Sn$_{3}$Se$_{2}$S$_{4}$, ultrathin sheet | HSE03 | VBM depth below vacuum 6.96 eV
Co$_{3}$Cr (0001) surface (P6$_{3}$/mmc, hexagonal), d$_{slab}$ = 7.8 Å | GGA-PBEsol (remark: doubtful) | total magnetic moment per atom 0.33 Bohr magnetons per atom
GaHfS (P4/nmm, tetragonal), neutral Ga$_\text{S}$, cell size N$_{atoms}$ = 24 | r²SCAN | average outward displacement of the defect's nearest neighbors 0.097 angstrom | largest displacement magnitude among host-lattice atoms 0.110 angstrom
Ag$_{2}$MgGeTe$_{4}$ (100) surface (I$\bar{4}$2m, tetragonal), d$_{slab}$ = 15.8 Å | GGA-PBEsol | VBM depth below vacuum 5.50 eV
Bi$_{2}$Zn$_{2}$Ba (100) surface (I4/mmm, tetragonal), d$_{slab}$ = 7.5 Å | GGA-PBEsol | surface energy γ 0.47 J m-2
V2IrRh5 (Amm2) | GGA-PBEsol | V/N 13.3 Å^3/atom
CrSc$_{2}$F$_{8}$ (110) surface (C2/m, monoclinic), d$_{slab}$ = 10.2 Å | PBEsol+U | total magnetic moment per atom 0.36 Bohr magnetons per atom
SnPdSe$_{3}$, ultrathin sheet | TM | vacuum work function 5.10 eV
ordered MoS$_{1.5}$Se$_{0.5}$ (Pmc2$_{1}$, orthorhombic), ultrathin sheet, 3-layer slab | DFT-LDA | computed VBM–CBM gap 0.69 eV [measured: MoS1.5Se0.5 (alloy, P63/mmc): optical gap 1.79 eV (1 layer, photoluminescence)]
NaSnGaF6 (P312), neutral Cu interstitial, 27-atom cell | WC | total magnetic moment per cell 1 Bohr magnetons | largest single-site spin moment (m$_{max}$) 0.402 Bohr magnetons
Sr2Rh4Sn3Sb (P-4m2), neutral Sn vacancy (4-fold site), 30-atom cell, from the pure elements | rev-vdW-DF2 (remark: doubtful: it includes the strain energy of another functional's geometry) | defect formation energy 1.88 eV
rhombohedral barium cyanamide, Ca$_\text{Ba}$, on 1 of 12 sublattice sites | HSE | substitutional energy 0.05 eV